DFT results

r2SCAN+rVV10 run on Na2SnO3 (space group #12) finished: volume per atom = 11.8 Å³ per atom
r2SCAN+rVV10 run on K2Be3O3S (space group #150) finished: volume per atom = 18.5 Å³ per atom
r²SCAN run on LiScU2O8 (space group C2/m) finished: volume per atom = 12.8 Å³ per atom
r²SCAN run on LiMoF4 (space group #65) finished: volume per atom = 11.6 Å³ per atom
r²SCAN run on Na5AuO3 (space group Cccm) finished: volume per atom = 14.3 Å³ per atom
HSEsol run on MgZn2BeTe4 (space group #6) finished: volume per atom = 27.6 Å³ per atom
GGA-PBE run on W3As2O12 (space group #157) finished: volume per atom = 16.1 Å³ per atom
r²SCAN run on CsRb2Br3 (space group P-3m1) finished: volume per atom = 43.9 Å³ per atom
r²SCAN run on LaIr3Be2 (space group P6/mmm), no spin finished: volume per atom = 15.1 Å³ per atom
r²SCAN run on BaRh3B2 (space group #191) finished: volume per atom = 14.1 Å³ per atom
r²SCAN run on TaOs3C (space group #221) finished: volume per atom = 13.3 Å³ per atom
r²SCAN run on La2O2Te (space group #139), no spin finished: volume per atom = 22.5 Å³ per atom [lab value: La2O2Te (I4/mmm): volume 22.13 Å³/atom (diffraction)]